Simulation summary

- LaHS2 (space group P21/m), -2% uniaxial strain along [100]: hybrid DFT (HSE06) volume 22 Å3/atom
- elemental chlorine (Cl) (space group P2<sub>1</sub>/c), at 4.5 GPa: rVV10 volume 22 Å3/atom; vs experiment: Cl (Cmce) at ambient pressure: volume = 28.86 Å³/atom (113 K, diffraction)
- TiGe (space group P-6m2): PET-OMat-S (machine-learned potential) volume 22 Å3/atom
- TiPtSi (space group F-43m), at 4 GPa: PET-OMAD-S (machine-learned potential) volume 16 Å3/atom
- MoO3 (space group P4/ncc): r2SCAN+rVV10 volume 13 Å3/atom; vs experiment: MoO3 (Pnma): volume = 12.68 Å³/atom (diffraction)
- ordered CdS<sub>0.25</sub>Se<sub>0.25</sub>Te<sub>0.5</sub> (space group Amm2): DFT (r2SCAN) volume 31 Å3/atom
- Ta3Ru (space group Fm-3m): hybrid DFT (HSE06) volume 16 Å3/atom
- WTi (space group Cmmm): DFT (PBEsol) volume 16 Å3/atom